DFT results

Compound, Space group, Method, Result, measured
SrAgF₄, No. 140, DFT-r2SCAN, largest on-site spin moment (sphere-integrated) 0.58 μ_B; stabilization energy of the best altermagnetic state over the best competing magnetic state -3.5 meV per magnetic atom, -
Ti₂VIr, No. 40, DFT-r2SCAN, largest on-site spin moment (sphere-integrated) 0.71 μ_B, -
MnCo4Ga3, R-3m, DFT-r2SCAN, largest on-site spin moment (sphere-integrated) 3.35 μ_B, -
Tl₂InCrBr₆, No. 14, r2SCAN+U+rVV10, largest on-site spin moment (sphere-integrated) 3.07 μ_B; stabilization energy of the best altermagnetic state over the best competing magnetic state -3.5 meV per magnetic atom, -
Ba₂YUS₆, No. 14, r2SCAN+rVV10, largest on-site spin moment (sphere-integrated) 1.16 μ_B; stabilization energy of the best altermagnetic state over the best competing magnetic state -1.0 meV per magnetic atom, -
Ti6TaBi, Amm2, DFT-r2SCAN, largest on-site spin moment (sphere-integrated) 0.96 μ_B; stabilization energy of the best altermagnetic state over the best competing magnetic state -11 meV per magnetic atom, -
low-temperature 4H-SrMnO₃, -, r2SCAN+U, largest on-site spin moment (sphere-integrated) 2.51 μ_B; average spin splitting in the highest 1 eV of occupied states 0.018 eV; splitting between spin-up and spin-down bands averaged over the bottom 1 eV of empty states 0.015 eV; stabilization energy of the best altermagnetic state over the best competing magnetic state 13 meV per magnetic atom, "ordered moment = 2.27 μB (4-layer polytype, for Mn, neutron powder diffraction)"
Na₆VI₈, No. 225, r2SCAN+U+rVV10, largest on-site spin moment (sphere-integrated) 2.73 μ_B, -
TiV₂Ga₂, No. 127, DFT-r2SCAN, largest on-site spin moment (sphere-integrated) 1.39 μ_B; stabilization energy of the best altermagnetic state over the best competing magnetic state -13 meV per magnetic atom, -
Y₆Mn₂In, No. 71, DFT-r2SCAN, largest on-site spin moment (sphere-integrated) 3.64 μ_B, -
Mg2CoPt9, P4/mmm, DFT-r2SCAN, largest on-site spin moment (sphere-integrated) 2.34 μ_B, -
Na₃Np₂TcN₆, No. 12, DFT-r2SCAN, largest on-site spin moment (sphere-integrated) 1.62 μ_B, -
CaFe₂O₄, No. 63, r2SCAN+U, largest on-site spin moment (sphere-integrated) 3.88 μ_B; stabilization energy of the best altermagnetic state over the best competing magnetic state -59 meV per magnetic atom, "CaFe2O4 (Pnma): ordered moment = 4 μB (for Fe, 4.2 K)"
La2Cr2C3, C2/m, DFT-r2SCAN, largest on-site spin moment (sphere-integrated) 0.91 μ_B, -
CuTiTeO6, C2/c, r2SCAN+U, largest on-site spin moment (sphere-integrated) 0.76 μ_B; stabilization energy of the best altermagnetic state over the best competing magnetic state -0.2 meV per magnetic atom, -
Ti₅Se₈, No. 12, DFT-r2SCAN, largest on-site spin moment (sphere-integrated) 0.49 μ_B, -
LaGdH2Cl4, P-6m2, r2SCAN+rVV10, largest on-site spin moment (sphere-integrated) 6.86 μ_B, -
HfCo6Ga6, Immm, DFT-r2SCAN, largest on-site spin moment (sphere-integrated) 1.69 μ_B; stabilization energy of the best altermagnetic state over the best competing magnetic state -101 meV per magnetic atom, -
FePt₆Al, No. 123, DFT-r2SCAN, largest on-site spin moment (sphere-integrated) 3.62 μ_B, -
C₃H₃LiMnO₆, No. 198, r2SCAN+U+rVV10, largest on-site spin moment (sphere-integrated) 4.28 μ_B; average spin splitting in the highest 1 eV of occupied states 0.002 eV; splitting between spin-up and spin-down bands averaged over the bottom 1 eV of empty states 0.011 eV; stabilization energy of the best altermagnetic state over the best competing magnetic state 0.0 meV per magnetic atom, -
AgCuCrF₆, No. 15, r2SCAN+U, largest on-site spin moment (sphere-integrated) 2.40 μ_B, -
VAu2, Immm, DFT-r2SCAN, largest on-site spin moment (sphere-integrated) 2.21 μ_B, -
Ba₃InRu₂O₉, No. 164, DFT-r2SCAN, largest on-site spin moment (sphere-integrated) 1.31 μ_B, -
PbMnSn2Cl8, P-1, r2SCAN+U+rVV10, largest on-site spin moment (sphere-integrated) 4.49 μ_B, -
MgTi₅O₁₀, No. 11, r2SCAN+U, largest on-site spin moment (sphere-integrated) 0.63 μ_B, -
FePdAl₂, No. 123, DFT-r2SCAN, largest on-site spin moment (sphere-integrated) 1.38 μ_B, -
La₃MnAl₃Ge₂, No. 189, DFT-r2SCAN, largest on-site spin moment (sphere-integrated) 3.62 μ_B, -
Ca₃Mo₂O₇, No. 36, r2SCAN+U, largest on-site spin moment (sphere-integrated) 1.03 μ_B; average spin splitting in the highest 1 eV of occupied states 0.011 eV; splitting between spin-up and spin-down bands averaged over the bottom 1 eV of empty states 0.014 eV; stabilization energy of the best altermagnetic state over the best competing magnetic state 0.0 meV per magnetic atom, -
Cs2AgCrCl6, Fm-3m, r2SCAN+U+rVV10, largest on-site spin moment (sphere-integrated) 2.80 μ_B, -
K₂Cr₂GeSe₆, No. 12, r2SCAN+rVV10, largest on-site spin moment (sphere-integrated) 2.86 μ_B, -
MnSb₂O₆Te, No. 15, r2SCAN+U, largest on-site spin moment (sphere-integrated) 4.11 μ_B; stabilization energy of the best altermagnetic state over the best competing magnetic state -1.7 meV per magnetic atom, -
Sr3RuN3, P63/m, DFT-r2SCAN, largest on-site spin moment (sphere-integrated) 0.69 μ_B, -